* orthorhombic Ti3ZrN4 (Cmmm, orthorhombic), (001) biaxial strain, ε = +1.6%: LAK density of states within about 0.2 eV of the Fermi level 0.427 states/eV per atom
* Si5C3Ge2 (I-4m2), -0.8% biaxial strain in the (001) plane: PBE+SOC density of states within about 0.2 eV of the Fermi level 0.225 states/eV per atom
* monoclinic Cr3Te4 (C2/m, monoclinic): LAK density of states within about 0.2 eV of the Fermi level 0.269 states/eV per atom, spin polarisation near the Fermi level 98.53 %, largest spin moment on one atom 3.642 μB [experiment: ordered moment 2.68 μB (monoclinic, single crystal, for Cr, 3 K, field-dependent magnetization M(H))]
* orthorhombic AlIn3N2Sb2 (Pmm2, orthorhombic), under uniaxial strain of -0.8% in the [010] direction: PBEsol density of states within about 0.2 eV of the Fermi level 0.361 states/eV per atom, energy relative to the unstrained cell 0.381 meV/atom, uniaxial stress, positive in tension -0.515 GPa
* orthorhombic NbTaP2 (Pmm2, orthorhombic), +1.6% strain along the [010] axis, no transverse cell relaxation: PBEsol density of states within about 0.2 eV of the Fermi level 0.180 states/eV per atom
* rhombohedral CoRuSi4 (R-3m, rhombohedral), external pressure of 20 GPa: LAK (remark: doubtful: the average over energy may be far from the value at the Fermi level itself, and can even change the other way) density of states within about 0.2 eV of the Fermi level 0.260 states/eV per atom
* trigonal Ga2InN2Sb (P3m1, trigonal): WC density of states within about 0.2 eV of the Fermi level 0.240 states/eV per atom
* Hf2CN (R-3m): PBE density of states within about 0.2 eV of the Fermi level 0.227 states/eV per atom, mean Fermi velocity 8.931 10⁵ m/s
* tetragonal NbTi2C2N (I4mm, tetragonal), under uniaxial strain of -3% in the [100] direction: PBEsol density of states within about 0.2 eV of the Fermi level 0.335 states/eV per atom, energy relative to the unstrained cell 14.60 meV/atom, uniaxial stress, positive in tension -15.36 GPa
* B2 NiAl (Pm-3m): revTPSS density of states within about 0.2 eV of the Fermi level 0.411 states/eV per atom, mean Fermi velocity 7.202 10⁵ m/s
* monoclinic MoW2Zr (P2/m, monoclinic), under +4.5% shear between [001] and [010]: RPBE density of states within about 0.2 eV of the Fermi level 0.821 states/eV per atom, mean Fermi velocity 4.717 10⁵ m/s, energy relative to the unstrained cell 8.166 meV/atom, shear stress 3.296 GPa
* monoclinic AlGa3N2P2 (Cm, monoclinic), -2.4% strain along the [010] axis, no transverse cell relaxation: LDA density of states within about 0.2 eV of the Fermi level 0.048 states/eV per atom, energy relative to the unstrained cell 6.346 meV/atom, uniaxial stress, positive in tension -5.554 GPa
* orthorhombic SiC (Imm2, orthorhombic): PBE (remark: doubtful) density of states within about 0.2 eV of the Fermi level 0.232 states/eV per atom
* MoBiF (P-6m2), on the lattice of MoSbF: r2SCAN density of states within about 0.2 eV of the Fermi level 0.736 states/eV per atom, spin polarisation near the Fermi level 51.06 %, largest spin moment on one atom 1.847 μB
* trigonal Al3CuPt (P-3m1, trigonal): PBEsol density of states within about 0.2 eV of the Fermi level 0.175 states/eV per atom
* NiAs-type MoN (P63/mmc, hexagonal): optB88-vdW density of states within about 0.2 eV of the Fermi level 0.853 states/eV per atom, mean Fermi velocity 3.469 10⁵ m/s
* AlInMnNi (P4/mmm), +3% biaxial strain in the (001) plane: PBE density of states within about 0.2 eV of the Fermi level 0.558 states/eV per atom, spin polarisation near the Fermi level -6.22 %, largest spin moment on one atom 2.949 μB, energy relative to the unstrained cell 8.473 meV/atom, mean in-plane stress, positive in tension 3.329 GPa
* LaFeO3 (R-3c), no spin: PBE density of states within about 0.2 eV of the Fermi level 1.184 states/eV per atom
* cubic NbCaO3: PW91 density of states within about 0.2 eV of the Fermi level 0.238 states/eV per atom
* trigonal InBPAs (P3m1, trigonal): RPBE density of states within about 0.2 eV of the Fermi level 0.050 states/eV per atom
* Ge4SiC3 (Pmm2): r2SCAN density of states within about 0.2 eV of the Fermi level 0.115 states/eV per atom
* cubic WTi (Pm-3m, cubic), under uniaxial strain of +2.4% in the [111] direction: r2SCAN density of states within about 0.2 eV of the Fermi level 1.623 states/eV per atom, mean Fermi velocity 4.542 10⁵ m/s, energy relative to the unstrained cell 4.760 meV/atom, uniaxial stress, positive in tension 3.877 GPa
* hexagonal Nb2TaN3 (P-6m2, hexagonal): r2SCAN (remark: doubtful) density of states within about 0.2 eV of the Fermi level 0.059 states/eV per atom
* HfVS2Se2, atomically thin sheet, strained +1% along both in-plane axes: LDA density of states within about 0.2 eV of the Fermi level 0.595 states/eV per atom, spin polarisation near the Fermi level 83.26 %, largest spin moment on one atom 1.032 μB